Computed values

Cd2BiCsBr8 in C2/m, monoclinic | r2SCAN+rVV10 | volume 35.9 A^3/atom
C12H9Ag3As2N2O12 in P-1, triclinic | r2SCAN+rVV10 | electron effective mass m* 12.00 mₑ
double perovskite OsInCa2O6 | r2SCAN | magnitude of the In quadrupole coupling constant 45.9 MHz | highest pure quadrupole resonance frequency of indium 7.46 MHz
MoSr3O6 in P1, triclinic | HSE06 | calculated direct band gap 3.67 eV | calculated band gap with SOC 3.65 eV
Zr2MnK3Te6 in C2/m, monoclinic | r2SCAN+rVV10 | closest Zr–Te contact distance 2.89 Å | closest Mn–Te contact distance 2.90 Å | closest K–Te contact distance 3.39 Å
ScCuY2Te5 in Cmc21, orthorhombic | r2SCAN+rVV10 | magnitude of the Sc quadrupole coupling constant 7.35 MHz | highest pure quadrupole resonance frequency of scandium 1.56 MHz
Zn3CoY2 in Cm, monoclinic | r2SCAN | product of resistivity and electron mean free path along the least favourable axis 38.7 ×10⁻¹⁶ Ω m²
OsLaCaO6 in P312, trigonal | r2SCAN | calculated full band gap of the gapped spin channel 1.71 eV
MoU3Cs2O12 in R-3m, rhombohedral | r2SCAN+U shifted to the HSE06 gap | n_⊥c (λ = 589 nm) 2.25 | RI at 589 nm (along c) 3.07
Zn4Ag3F12 in Im-3, cubic | r2SCAN | avg. spin mag. moment per Ag (own + induced) 0.33 Bohr magnetons
Zn2O2F4 in Cm, monoclinic | r2SCAN+rVV10 shifted to the HSE06 gap | refractive index n at 34° from [100] (λ = 589 nm) 1.46 | n(589 nm) at 30° from the b axis 1.48 | refractive index n for 589 nm light polarised at 24° to the c axis 1.52
YTlP2Se6 in P21, monoclinic | r2SCAN + SOC | valence-band spin splitting 20 meV | valence-band linear Rashba/Dresselhaus spin-splitting coefficient 0.28 eV Å | conduction-band spin splitting Δ_c 0.00 meV | CB spin-splitting coefficient α 0.10 eV Å
Ti5Ge3 in P63/mcm, hexagonal | r2SCAN | σ_abs/V for a small spherical nanoparticle in water at λ = 400–700 nm 16 μm²/μm³ | σ_abs/V for a small spherical nanoparticle in water at λ = 700–1350 nm 4.4 μm²/μm³
Zn3Ag8Ca3 in Immm, orthorhombic | r2SCAN | unscreened plasma frequency 4.95 eV | RMS Fermi velocity 6.85 ×10⁵ m/s | ρ·λ 15.0 ×10⁻¹⁶ Ω m² | minimum unscreened plasma frequency 4.57 eV | ω_p,max 5.56 eV | resistivity × MFP along the best axis 12.5 ×10⁻¹⁶ Ω m²
Tl4H4Te2O10·10H2O in P-1, triclinic | r2SCAN+rVV10 | energy above the hull (EAH) 5 meV atom⁻¹ | cohesive energy of the solid 3.61 eV/atom | crystallographic density D_x 4.63 g/cc | formation energy with SOC -1.039 eV/atom
Rh2PtK2O6 in C2/m, monoclinic | r2SCAN | cohesive energy with SOC 4.31 eV/atom
C8H9N3 in P21/c, monoclinic | r2SCAN+rVV10 | per-atom electron population of the occupied C(2p) states 2.8 | occupied C 2p band center relative to the valence band maximum -5.69 eV | per-atom electron population of the occupied H(1s) states 0.6 | occupied H 1s band center relative to the valence band maximum -6.66 eV | per-atom electron population of the occupied N(2p) states 3.6 | occupied N 2p band center relative to the valence band maximum -5.19 eV
ScMg3 in P4/mmm | r2SCAN | volume scaling exponent of the magnetic moment 1.43 | bulk modulus of elasticity 43.5 GPa
RbCsH2 in P4/mmm, tetragonal | r2SCAN+rVV10 | energy above the hull (EAH) 17 meV atom⁻¹ | cohesive energy of the solid 1.84 eV/atom | crystallographic density D_x 3.15 g/cc
V4O7F5 in C2, monoclinic | r2SCAN+U | ΔH_f -2.55 eV/atom
NiB2F8 in C2/c, monoclinic | r2SCAN+U+rVV10 | elastic stiffness constant C11 48.0 GPa | elastic stiffness constant C12 13.6 GPa | elastic stiffness constant C13 13.2 GPa | elastic stiffness constant C22 14.2 GPa | elastic stiffness constant C23 4.2 GPa | elastic stiffness constant C33 32.9 GPa
Sn2TaTi3 in Cmmm, orthorhombic | r2SCAN | product of resistivity and electron mean free path along the least favourable axis 23.2 ×10⁻¹⁶ Ω m² | current spin polarisation P 26 %
Bi3Ni in Pnma, orthorhombic | r2SCAN+rVV10 (remark: metallic, and in good metals electrons carry most of the heat) | Pugh ratio (K/G) 2.89 | longitudinal speed of sound 2.30 km/s | shear wave velocity 1.12 km/s | average sound velocity 1.26 km/s | Debye characteristic temperature 126 K | theoretical minimum κ_L 0.29 W/m·K; vs observed: Debye temperature 128 K (from the low-temperature heat capacity, on a polycrystal)
NiTi4O20P4 in P21/c, monoclinic | r2SCAN+U | ⟨q_Bader⟩(Ni) 1.43 e | ⟨q_Bader⟩(Ti) 2.46 e | ⟨q_Bader⟩(P) 3.91 e | ⟨q_Bader⟩(O) -1.34 e
Zn2Ag2F7 in P-1, triclinic | r2SCAN shifted to the HSE06 gap | n(589 nm) at 26° from the b axis 1.10 | refractive index n at 20° from [100] (λ = 589 nm) 1.55 | index of refraction at 589 nm almost perpendicular to the ab-plane 1.71
Ca2InSbN in P4/mmm | r2SCAN | magnitude of the In quadrupole coupling constant 307 MHz | highest pure quadrupole resonance frequency of indium 51.2 MHz | principal component of the electric field gradient at the antimony site -16.2 ×10²¹ V/m² | asymmetry parameter of the electric field gradient at Sb 0.00 | magnitude of the Sb quadrupole coupling constant 213 MHz | highest pure quadrupole resonance frequency of antimony 63.9 MHz
Pt4CoY2Ge3 in P-4m2, tetragonal | r2SCAN | magnetic moment 0.22 μ_B/atom
Ni2In-type NiFeGe | r2SCAN | closest Ni–Ge contact distance 2.35 Å | minimum Fe–Fe interatomic distance 2.54 Å
Y6Ir5Au in Cmmm | r2SCAN | DOS at the Fermi level 0.44 per eV per atom
hexahydroborite (Ca[B(OH)4]2·2H2O) | r2SCAN+rVV10 shifted to the HSE06 gap | refractive index extrapolated to infinite wavelength 1.52 | electronic part of the relative permittivity (ε_el) 2.31 | RI at 589 nm 1.53 | long-wavelength Δn 0.005 | birefringence value (Δn) at λ = 589 nm 0.005 | constringence 90; vs observed: refractive index 1.503 (hexahydroborite, at 589 nm, middle principal value)
Sn4AlMg5 in P4/mmm, tetragonal | r2SCAN | ε_2^inter(3 eV) 8.7 | ε_2^inter(5 eV) 2.2
Ga2ZnAg in P4/mmm, tetragonal | r2SCAN | per-atom electron population of the occupied Ag(4d) states 9.8 | DOS-weighted average of E − E_F over occupied Ag 4d states -5.56 eV | per-atom electron population of the occupied Zn(3d) states 10 | DOS-weighted average of E − E_F over occupied Zn 3d states -7.94 eV | per-atom electron population of the occupied Ga(4s) states 1.3 | DOS-weighted average of E − E_F over occupied Ga 4s states -6.13 eV